DFT results

* Al7 Au4 Ga1 (R3m): MACE-MPA-0 (machine-learned potential) ΔHf -0.41 eV atom⁻¹
* Eu1 O2 Sr1 (P2/m), +3.6% uniaxial strain along [001], other dimensions held: GGA-PBE D(E) averaged from about 0.4 eV below to about 0.4 eV above EF 0.540 states/eV per atom, spin polarization near the Fermi level 81.99 %, highest spin magnetic moment among all atomic sites 6.612 μB, strain energy 10.73 meV/atom, uniaxial stress (+ tensile, − compressive) 5.626 GPa
* C1 Hf4 N3 (Pm-3m): GGA-PBE ΔHf -1.74 eV atom⁻¹
* Pb2SnTiO6 (P4/mmm): r²SCAN theoretical minimum direct band gap 2.169 eV
* Cd1 F8 Mg3 (Cmmm), +4.5% uniaxial strain along [100], other dimensions held: PET-OMAD-S (machine-learned potential) strain energy 12.77 meV/atom, uniaxial stress (+ tensile, − compressive) 7.105 GPa
* Mg2 Pb1 (Fm-3m): r²SCAN (remark: without LO-TO splitting) ω_max(Γ) 216 cm^-1
* N1 Ti1, on the lattice of ScN: LDA D(E) averaged from about 0.2 eV below to about 0.2 eV above EF 0.500 states/eV per atom, mean Fermi velocity ⟨vF⟩ 6.151 10⁵ m/s, highest spin magnetic moment among all atomic sites 0.000 μB
* Ge1 O8 Si1 Zn4 (I-4): rigid-ion Morse (force field) (remark: without LO-TO splitting) ω_max(Γ) 897 cm^-1
* hexagonal Ta2N (P-31m): GGA-PBEsol mass density 15.86 g/cm3, mean nearest-neighbor separation 2.139 Å, unit cell dimension a 5.267 Å, c-axis length 4.916 Å, mean distance between the tantalum site and the 3 closest atoms 2.146 Å [experimental value: a = 5.285, c = 4.919 Å; Ta2N (phase not stated): density 15.46 g/cm³ (300 K)]
* As4S3Se3, sheet, -1% biaxial strain in its plane: PBE+D4 (remark: doubtful) conduction band minimum below the vacuum level 4.22 eV
* SnSi4 (R3m), on the lattice of GeSi4: optB88-vdW D(E) averaged from about 0.2 eV below to about 0.2 eV above EF 0.065 states/eV per atom
* B2 Ir1 Mn1 P2 (P1): GGA-PBE (remark: doubtful) D(E) averaged from about 0.2 eV below to about 0.2 eV above EF 0.191 states/eV per atom
* Ga2InPSb2 (P3m1), on the lattice of Ga2InAsSb2: revPBE D(E) averaged from about 0.2 eV below to about 0.2 eV above EF 0.101 states/eV per atom
* Bi1 Nb1 O4 (Cmmm): GGA-PBEsol electron effective mass 0.51 m_0
* CdCl2-type NiCl2 (R-3m), +1% biaxial strain in the (0001) plane: TASK highest spin magnetic moment among all atomic sites 1.636 μB [experimental value: unstrained NiCl2 (R-3m): ordered moment 2.11 μB (for Ni)]
* Ga2 S1 Te1 (R-3m): PET-OMat-S (machine-learned potential) C11 66.58 GPa, C12 42.31 GPa, C13 44.12 GPa, C33 68.12 GPa, C44 10.43 GPa
* layered LiCoO2 (R-3m), +4.5% uniaxial strain along [0001]: LDA strain energy 9.295 meV/atom, uniaxial stress (+ tensile, − compressive) 8.635 GPa
* Ga2AlPAs2 (C2), +0.75% biaxial strain in the (001) plane: GFN1-xTB (tight binding) volume 22.9 Å³ per atom
* CdZn3S3Se (P3m1), +4.5% biaxial strain in the (0001) plane: PET-OMat-S (machine-learned potential) strain energy 30.62 meV/atom, average in-plane stress (tensile positive) 4.526 GPa
* Al1 Nb1 Ru2 (P4/mmm), +6.75% shear strain between [110] and [001]: revPBE D(E) averaged from about 0.2 eV below to about 0.2 eV above EF 0.338 states/eV per atom, mean Fermi velocity ⟨vF⟩ 3.877 10⁵ m/s, strain energy 21.02 meV/atom, shear stress component 6.701 GPa
* Li8 O6 Si1 (P6_3cm): PBE0@PBE theoretical minimum direct band gap 7.114 eV
* SnGeN2 (I-42d), at 3 GPa: LDA D(E) averaged from about 0.2 eV below to about 0.2 eV above EF 0.023 states/eV per atom
* CuMnHf2F11 (C2/m): PBE+U volume 14.8 Å³ per atom
* B2 Fe5 Si1 (I4/mcm), +1.5% uniaxial strain along [001], other dimensions held: AM05 net magnetic moment μ 1.11 Bohr magnetons per atom [experimental value: unstrained B2 Fe5 Si1 (tetragonal Cr5B3 type, I4/mcm): saturation moment per atom 1.133 μB (ceramic, 5 K, SQUID magnetometry)]
* MnNi3F8 (P2/m): GGA-PBEsol volume 11.3 Å³ per atom
* Bi1 Sb1 Sn1 Te4, ultrathin sheet, +3% uniaxial strain in its plane, at right angles to a shortest lattice vector, other dimensions held: LDA valence band maximum below the vacuum level 5.35 eV
* Hf3 N4 Ti3 (R32): GGA-PBEsol volume 12.3 Å³ per atom
* In5 N6 Sc1 (Cm): LDA hole conductivity effective mass (directional harmonic mean) 0.266 m_0
* Co3 Fe1 (C2/m), -2.4% biaxial strain in the (001) plane: MEAM (force field) strain energy 11.30 meV/atom, average in-plane stress (tensile positive) -7.102 GPa
* RbZn2AsS (I-4m2): PBE+D3(BJ)+U theoretical minimum direct band gap 0.453 eV
* AuBr, sheet: GGA-PBEsol conduction band minimum below the vacuum level 3.38 eV
* Na2 Nb1 O6 Ta1 (P4mm): SevenNet-l3i5+D3(BJ) (machine-learned potential) (remark: without LO-TO splitting) ω_max(Γ) 875 cm^-1